Calculated properties

NaAgIBr in R3m by PET-MAD-S 1.6 (machine-learned potential) (remark: without LO-TO splitting) -> maximum zone-center phonon frequency (no LO-TO splitting) 152 1/cm
ordered Sn<sub>0.5</sub>Ge<sub>0.5</sub>Se<sub>0.5</sub>Te<sub>0.5</sub> in P4mm, -1.5% uniaxial strain along [100] by SevenNet-l3i5 (machine-learned potential) -> atomic volume 28.9 Å³ per atom
NbSe<sub>2</sub>, nanosheet by GGA-PBEsol -> electron work function 5.58 eV
Pb2InTaO6 in P4/mmm by GGA-PBE -> calculated band gap 1.67 eV
ZrGeO<sub>4</sub> in Cmmm, on the lattice of TiGeO4 by GGA-PBEsol (remark: without LO-TO splitting) -> maximum zone-center phonon frequency (no LO-TO splitting) 924 1/cm; vs measured: unstrained ZrGeO4 (I41/a): highest zone-centre phonon = 802 cm⁻¹ (powder, Raman spectroscopy)
CaFe<sub>2</sub>S<sub>4</sub> in I4<sub>1</sub>/amd, at 3 GPa by revPBE -> magnetic moment per atom 0.00 μB per atom
BP, nanosheet by GGA-PBE -> softest optical mode frequency at q = 0 (negative if unstable) 289.3 1/cm
ordered Mg<sub>0.5</sub>Zn<sub>0.5</sub>O in R-3m by rSCAN -> energy relative to the R3m phase -17.51 meV atom⁻¹